GGA-PBE predicts that trigonal MnPtS2 (space group P-3m1, trigonal) (remark: not the ground state) has a density of 8.179 g/cm³, a mean distance to the nearest neighbour of 2.503 Å, a lattice constant a of 3.603 Å, a lattice constant c of 5.674 Å and a mean distance from the S site to its 6 nearest neighbours of 2.518 Å.
GGA-PBE gives rhombohedral Mg3Zn4O7 (space group R3m, rhombohedral) (R3m-ordered, unlike-pair fraction 43%) a density of 4.306 g/cm³, a mean distance to the nearest neighbour of 1.993 Å, a lattice constant a of 3.271 Å and a lattice constant c of 55.74 Å.
GGA-PBEsol gives BaO2 (space group I41/amd) a density of 3.829 g/cm³ and a lattice constant a of 4.552 Å. In experiments on BaO2 (tetragonal, I4/mmm), the density is 5.43 g/cm³.
PBE+D3(BJ) gives HfSnS4 (space group C2/m) a density of 5.285 g/cm³, a mean distance to the nearest neighbour of 2.550 Å, a lattice constant a of 23.88 Å, a lattice constant b of 3.627 Å, a lattice constant c of 6.365 Å and a β of the conventional cell of 104.1 °.
GGA-PBEsol predicts that cubic Ru2FeSn (space group Fm-3m, cubic) has a density of 10.77 g/cm³, a mean distance to the nearest neighbour of 2.662 Å, a lattice constant a of 6.148 Å and a mean distance from the Sn site to its 8 nearest neighbours of 2.662 Å. Experimentally, Ru2FeSn (Fm-3m) has a = 6.202 Å (diffraction).
r²SCAN gives rhombohedral scandium aluminate (space group R3m, rhombohedral) a density of 3.827 g/cm³, a mean distance to the nearest neighbour of 1.912 Å, a lattice constant a of 3.207 Å, a lattice constant c of 17.52 Å and a mean distance from the Sc site to its 6 nearest neighbours of 2.125 Å. In the lab, ScAlO3 (perovskite, Pnma) shows a density of 4.28 g/cm³.
GGA-PBEsol gives hexagonal Pd2CuSb (space group P-6m2, hexagonal) a density of 9.309 g/cm³, a mean distance to the nearest neighbour of 2.616 Å, a lattice constant a of 3.895 Å, a lattice constant c of 5.407 Å and a mean distance from the Sb site to its 6 nearest neighbours of 2.640 Å.
GGA-PBEsol predicts that tetragonal BeCuO2 (space group I-42d, tetragonal) has a density of 4.985 g/cm³, a mean distance to the nearest neighbour of 1.721 Å, a lattice constant a of 4.288 Å, a lattice constant c of 7.576 Å and a mean distance from the Cu site to its 4 nearest neighbours of 1.960 Å.
r²SCAN predicts that monoclinic ordered ScGa0.5Al0.5O3 (space group Cm, monoclinic) has a density of 4.254 g/cm³, a mean distance to the nearest neighbour of 1.924 Å, a lattice constant a of 11.81 Å, a lattice constant b of 3.060 Å, a lattice constant c of 6.377 Å and a β of the conventional cell of 106.9 °.
LDA predicts that zincblende strontia has a density of 4.149 g/cm³, a mean distance to the nearest neighbour of 2.379 Å, a lattice constant a of 5.494 Å and a shortest distance from Sr to another atom of 2.379 Å. Experimentally, SrO (rock-salt, Fm-3m) has a density of 5.1 g/cm³.
GGA-PBE gives monoclinic GaAl2N3 (space group Cm, monoclinic) (Cm-ordered, unlike-pair fraction 44%) a density of 4.166 g/cm³, a mean distance to the nearest neighbour of 1.913 Å, a lattice constant a of 11.58 Å, a lattice constant b of 3.157 Å, a lattice constant c of 7.477 Å and a β of the conventional cell of 104.9 °.
r²SCAN gives orthorhombic ordered MgS0.2Se0.4Te0.4 (space group Imm2, orthorhombic) a density of 3.342 g/cm³, a mean distance to the nearest neighbour of 2.597 Å, a lattice constant a of 4.324 Å, a lattice constant b of 4.326 Å, a lattice constant c of 30.10 Å and a mean distance from the Mg site to its 4 nearest neighbours of 2.639 Å.
LDA gives trigonal Cs4WSeO6 (space group P3, trigonal) a density of 5.030 g/cm³, a mean distance to the nearest neighbour of 2.162 Å, a lattice constant a of 6.566 Å, a lattice constant c of 7.873 Å and a mean distance from the Se site to its 3 nearest neighbours of 1.710 Å.
r²SCAN predicts that monoclinic Nb3Ru3SnGeSi2 (space group Pm, monoclinic) has a density of 8.048 g/cm³, a mean distance to the nearest neighbour of 2.473 Å, a lattice constant a of 6.105 Å, a lattice constant b of 3.746 Å, a lattice constant c of 7.494 Å and a β of the conventional cell of 93.16 °.
PBE+D3(BJ) gives monoclinic ordered ZrS0.75Se0.75Te0.5 (space group Pm, monoclinic) a density of 5.364 g/cm³, a mean distance to the nearest neighbour of 2.633 Å, a lattice constant a of 6.344 Å, a lattice constant b of 3.663 Å, a lattice constant c of 12.70 Å and a β of the conventional cell of 90.75 °.
GGA-PBE gives rhombohedral cadmium hafnate (space group R32, rhombohedral) a density of 8.324 g/cm³, a mean distance to the nearest neighbour of 2.123 Å, a lattice constant a of 5.628 Å, a lattice constant c of 14.79 Å and a mean distance from the Hf site to its 6 nearest neighbours of 2.109 Å.
GGA-PBEsol predicts that tetragonal Ce2RuAlO6 (space group P4/mmm, tetragonal) has a density of 7.516 g/cm³, a mean distance to the nearest neighbour of 2.034 Å, a lattice constant a of 5.400 Å, a lattice constant c of 3.821 Å and a mean distance from the Ru site to its 6 nearest neighbours of 1.954 Å.
GGA-PBEsol gives orthorhombic SrYPt4C4 (space group F222, orthorhombic) (remark: doubtful) a density of 11.93 g/cm³.
PBE+D3(BJ) predicts that trigonal WSSe (space group P-3m1, trigonal) (P-3m1-ordered, unlike-pair fraction 0%) has a density of 8.777 g/cm³, a mean distance to the nearest neighbour of 2.473 Å, a lattice constant a of 3.214 Å and a lattice constant c of 24.94 Å.
GGA-PBE predicts that trigonal ZrSiC2 (space group P3m1, trigonal) has a density of 4.419 g/cm³, a mean distance to the nearest neighbour of 2.000 Å, a lattice constant a of 3.326 Å, a lattice constant c of 11.24 Å and a mean distance from the Zr site to its 4 nearest neighbours of 2.151 Å.
GGA-PBEsol gives rhombohedral ordered Cd0.5Zn0.5Se0.5Te0.5 (space group R3m, rhombohedral) a density of 7.083 g/cm³, a mean distance to the nearest neighbour of 2.754 Å, a lattice constant a of 3.946 Å, a lattice constant c of 20.04 Å and a mean distance from the Cd site to its 6 nearest neighbours of 2.904 Å.
GGA-PBEsol predicts that cubic In6NI3 (space group Fm-3m, cubic) has a density of 5.268 g/cm³, a mean distance to the nearest neighbour of 2.781 Å, a lattice constant a of 11.10 Å and a mean distance from the In site to its first shell of neighbours of 2.396 Å.
GGA-PBE gives TiO2-II (space group Pbcn) a density of 4.221 g/cm³, a mean distance to the nearest neighbour of 1.875 Å, a lattice constant a of 4.579 Å, a lattice constant b of 5.574 Å, a lattice constant c of 4.923 Å and a mean distance from the Ti site to its 7 nearest neighbours of 2.156 Å. Measurements on TiO2 (Pbcn) find a density of 4.33 g/cm³ (columbite TiO2-II) and a = 4.531, b = 5.501, c = 4.906 Å (powder, on the paper's own axes).
GGA-PBE predicts that cubic strontium stannate (space group Pm-3m, cubic) (-2% axial strain in the [001] direction) has a density of 6.144 g/cm³, a mean distance to the nearest neighbour of 2.209 Å, a shortest distance from Sn to its first shell of neighbours of 2.015 Å, a longest distance from Sn to its first shell of neighbours of 2.065 Å and a mean transverse strain of 0.446 %. In the lab, unstrained SrSnO3 (perovskite, Pnma) shows a density of 6.434 g/cm³ (from unit-cell volume).